DFT results

K3VSe4 (I-43m) / TM / average volume per atom 30 Å3/atom
CsNa2YCl6 (R3) / HISS / average volume per atom 30 Å3/atom
Ga3AlBP5 (R3m), -2.25% uniaxial strain along [11-20] / HSE06 / average volume per atom 18 Å3/atom
SrCaGaSbO6 (I-4) / mBEEF / average volume per atom 12 Å3/atom
Cr4Ru (I4/m) / r2SCAN / average volume per atom 12 Å3/atom
GeTe3 (P4/mmm) / r2SCAN / average volume per atom 30 Å3/atom
HfFeIrAl (F-43m) / TM / average volume per atom 14 Å3/atom
Sc3NiCu2 (Cmmm), at 2 GPa / CHGNet 0.3.0 (machine-learned potential) / average volume per atom 16 Å3/atom
Sr2Ag2PAs (Amm2) / r2SCAN / average volume per atom 24 Å3/atom
weberite-type La3TaO7 (Cmcm), -0.5% uniaxial strain along [100] / r²SCAN+D3(BJ)+SOC / average volume per atom 15 Å3/atom
IrAg3 (Cmmm) / r²SCAN+SOC / average volume per atom 16 Å3/atom
Mg3BN3 (P4/mmm) / MS-PBEl / average volume per atom 11 Å3/atom; vs experiment: Mg3BN3 (P63/mmc): volume 12.46 Å³/atom (diffraction)
MgCd2HgS4 (I-42m), (001) biaxial strain, ε = -0.5% / mBEEF / average volume per atom 25 Å3/atom
MgCd3Te4 (Pmm2) / AM05 / average volume per atom 35 Å3/atom
Ir2AuZn3 (Cmmm) / PBEsol / average volume per atom 14 Å3/atom
ordered RhCd0.5Zn1.5 (Cmmm) / SevenNet-l3i5 (machine-learned potential) (remark: doubtful: it relaxed to a cell whose proportions differ from the given one's by over 8%) / average volume per atom 15 Å3/atom